## Na8Li2O5 (space group R-3m)
DFT-r2SCAN results
cell volume per atom: 12.8 Å3/atom

## YCrO4 (space group I41/amd)
PBE+U results
cell volume per atom: 13.5 Å3/atom
measured: volume 13.17 Å³/atom (diffraction)

## triclinic iron vanadium oxide (Fe3VO6) (space group #2)
DFT-PBEsol results
cell volume per atom: 9.8 Å3/atom

## Sr2ScPaO6 (space group I4/m)
DFT-PBE results
cell volume per atom: 14.9 Å3/atom

## NaCl-type copper iodide
r2SCAN+rVV10 results
cell volume per atom: 22.8 Å3/atom
measured: CuI (F-43m): volume 27.74 Å³/atom (diffraction)

## tetragonal strontium zinc germanide (SrZn2Ge2) (space group #139)
DFT-r2SCAN results
cell volume per atom: 20.3 Å3/atom

## monoclinic lithium silver oxide (LiAgO2) (space group #12)
DFT-r2SCAN results
cell volume per atom: 10.8 Å3/atom

## cubic Ru-Zr-In compound Ru2ZrIn (space group #225)
DFT-r2SCAN results
cell volume per atom: 16.8 Å3/atom